Tl3MnO4 (space group P63, hexagonal) by HSE06 hybrid DFT → calculated least direct gap 2.72 eV, calculated band gap with spin-orbit coupling 2.66 eV
Y4ThN5 (112) surface (space group I4/mmm, tetragonal) by r2SCAN meta-GGA → work function 1.84 eV
Ba3ZnTiWO9 (space group P3m1, trigonal) by r2SCANh → formation energy -2.94 eV/atom
hexagonal antiperovskite LiBa3N by r2SCAN meta-GGA → volume 41.1 Å³/atom
Sr2Ir2In (space group C2/c, monoclinic) by r2SCAN meta-GGA → net magnetic moment 0.00 μB/atom
HgZn2Se3 (space group Imm2, orthorhombic) by r2SCAN+rVV10 → calculated band gap 0.79 eV
ZnGe(SO4)3 (space group R3c) by HSE06 hybrid DFT → lattice thermal conductivity along a at 300 K by the Boltzmann equation in HSE06 1.18 W/(m K), lattice thermal conductivity along b at 300 K by the Boltzmann equation in HSE06 1.18 W/(m K), lattice thermal conductivity along c at 300 K by the Boltzmann equation in HSE06 1.76 W/(m K), free path beyond which half of the heat is carried at 300 K by the Boltzmann equation in HSE06 8.1 nm, mean lattice thermal conductivity with one isotope of each element at 300 K by the Boltzmann equation in HSE06 1.38 W/(m K), share of the heat-carrying phonons' scattering that is by four-phonon collisions at 300 K by the Boltzmann equation in HSE06 35.9 %
TiTaMo (space group C2/m) by r2SCAN+rVV10 → volume 16.6 Å³/atom
Sn5W8O22 (space group P63/m, hexagonal) by r2SCAN meta-GGA → formation energy -1.97 eV/atom
HfMoZn4 (210) surface (space group F-43m, cubic) by r2SCAN meta-GGA → surface energy 2.08 J/m2
Ta5Re3 (space group Im-3m, cubic) by r2SCAN meta-GGA → net magnetic moment 0.00 μB/atom
LaIrSn (space group P-62m, hexagonal) by r2SCAN, for the best-conducting or the mean polarisation (remark: above a zero of ε1 at 0.86 eV that is too damped to count) → energy of the lowest plasmon for the best-conducting or the mean polarisation 13.69 eV
Pd3Bi2 (space group Ibam) by r2SCAN meta-GGA → volume 20.6 Å³/atom
HfMoO4 (space group C2/m, monoclinic) by DFT (PBEsol) → formation energy -2.66 eV/atom
Sc2CoCuSn2 (space group P3m1, trigonal) by DFT (PBEsol) → formation energy -0.53 eV/atom
zinc rhodium oxide spinel by r2SCAN+rVV10 → formation energy -1.18 eV/atom
HfTaN (space group P4/nmm, tetragonal) by the Boltzmann equation for a metal (r2SCAN, scaled by Ziman's formula, with PBEsol's spin-orbit correction) → phonon-limited resistivity at 77 K by Ziman's formula 4.23 μΩ cm
YCo9Si4 (space group I4/mcm, tetragonal) by r2SCAN meta-GGA → largest atomic moment 1.65 μB, magnetisation 0.69 T, size of the spin polarisation at Fermi level 58 %, lead of parallel spins over the best other order 21 meV per magnetic atom; vs observed: saturation moment per atom = 0.1143 μB (polycrystal, 2 K, magnetisation)
SnTaS2 (space group P63/mmc, hexagonal) by r2SCAN meta-GGA → net magnetic moment 0.00 μB/atom
Cd4Te2SeS (space group I-42m) by derived from AMSET without the carriers' screening of phonons (r2SCAN's bands fitted to HSE06's, with spin-orbit coupling), and from the phonons' Boltzmann equation (r2SCAN+rVV10) → peak figure of merit with electrons at 900 K for the lattice scaled from 300 K 0.406
Na2Bi4O7 (space group P-1, triclinic) by r2SCAN meta-GGA → electronic permittivity by r2SCAN 4.37
La3RhO6 (space group P21/c, monoclinic) by HSE06 hybrid DFT → net magnetic moment 0.00 μB/atom
LaRhTeO6 (space group P-31c, trigonal) by strained cells' stresses (r2SCAN+rVV10) → longitudinal modulus, as AMSET was given it 224 GPa
lithium lanthanum tungstate (space group P-1, triclinic) by r2SCANh → formation energy -2.73 eV/atom